At the r2SCAN+D3(BJ)-ATM level, vanadium digermanide (VGe2) [I4/mmm] shows an average volume per atom of 14 Å³ per atom. At the r2SCAN level, Y4Ag3Zn [P4/mmm] shows an average volume per atom of 23 Å³ per atom. At the rev-vdW-DF2 level, platinum disulfide (PtS2) [R-3m] (at a pressure of 2 GPa) shows an average volume per atom of 21 Å³ per atom. Experiment gives PtS2 (P-3m1) at ambient pressure a volume of 18.26 Å³/atom (diffraction). At the PBEsol level, rock-salt ScN [Fm-3m] shows an average volume per atom of 11 Å³ per atom. When ScN (Fm-3m) is measured, the volume is 11.46 Å³/atom (diffraction).